DFT results

According to r²SCAN+D3(BJ), BiAs (P6_3/mmc) (remark: doubtful: it includes the strain energy of another functional's geometry) has an energy of formation of 0.10 eV per atom. At the PBE+D3 level, Ga2Al2Sb3As (Amm2) (remark: doubtful: it includes the strain energy of another functional's geometry) shows an energy of formation of -0.20 eV per atom. According to DFT-PBE, TaSbS5 (Cmcm) (remark: doubtful: it includes the strain energy of another functional's geometry) has an energy of formation of -0.11 eV per atom. According to DFT-PBEsol, H2CdSnO4 (Pm) has an energy of formation of -1.37 eV per atom. According to DFT (LDA), MoWTe4 (Pmma) (remark: doubtful: it includes the strain energy of another functional's geometry) has an energy of formation of -0.19 eV per atom. According to DFT (LDA), GaNaSeTe (P4mm) has an energy of formation of -0.40 eV per atom. At the MACE-MPA-0 (machine-learned potential) level, YScIn2O6 (P-3m1) shows an energy of formation of -2.62 eV per atom. At the vdW-DF level, LiCl (I4/mmm) shows an energy of formation of -2.03 eV per atom. In experiments on LiCl (Fm-3m), the formation enthalpy is -408.5 kJ/mol (compiled standard enthalpy). According to DFT (LDA), diopside (CaMgSi2O6) (C2/c) has an energy of formation of -3.34 eV per atom. As measured, it has a formation enthalpy of -765.4 kcal/mol (diopside, 298 K). At the DFT-PBEsol level, SnMg2GeO6 (R3) shows an energy of formation of -2.20 eV per atom. According to AM05, PbCsICl2 (P4/mmm) has an energy of formation of -1.50 eV per atom. At the MS2 level, a sheet of WTaS2Se2 (remark: doubtful: it includes the strain energy of another functional's geometry) shows an energy of formation of -0.81 eV per atom. At the DFT (LDA) level, Cu2NF (P-4m2) shows an energy of formation of -0.31 eV per atom. At the DFT-PBE level, B2 RhAl (Pm-3m) shows an energy of formation of -1.08 eV per atom. When it is measured, the formation enthalpy is -212.7 kJ/mol (powder, direct synthesis calorimetry). According to MACE-MPA-0 (machine-learned potential), TaPb2LuO6 (R3) has an energy of formation of -2.49 eV per atom. At the DFT-PBEsol level, LaTaO4 (Cmc21) shows an energy of formation of -3.33 eV per atom. According to DFT-PBEsol, TaSbO5 (P2/m) has an energy of formation of -2.11 eV per atom. At the revTPSS level, KSrNbTaO6 (F-43m) (remark: doubtful: it includes the strain energy of another functional's geometry) shows an energy of formation of -2.77 eV per atom. At the r²SCAN+rVV10 level, CrMnGe2 (Fm-3m) (remark: doubtful: it includes the strain energy of another functional's geometry) shows an energy of formation of 0.23 eV per atom. According to PET-MAD-S 1.6 (machine-learned potential), SiS2 (P42/nmc) (remark: doubtful: it includes the strain energy of another functional's geometry) has an energy of formation of -0.72 eV per atom. Measurements on SiS2 (Ibam) find a formation enthalpy of -250.6 kJ/mol, or -0.8658 eV/atom (298 K). According to DFT (LDA), HfSiC2 (P3m1) (remark: doubtful: it includes the strain energy of another functional's geometry) has an energy of formation of -0.08 eV per atom. According to DFT-PBE, ScGa3O6 (R-3) (R-3 ordered phase, 29% dissimilar pairs) has an energy of formation of -2.20 eV per atom. At the DFT-PBEsol level, Ru2CaSrO6 (P4/mmm) (remark: doubtful: it includes the strain energy of another functional's geometry) shows an energy of formation of -1.79 eV per atom. According to PET-OMat-S (machine-learned potential), Fe3Co2Mn (P4/mmm) has an energy of formation of 0.00 eV per atom.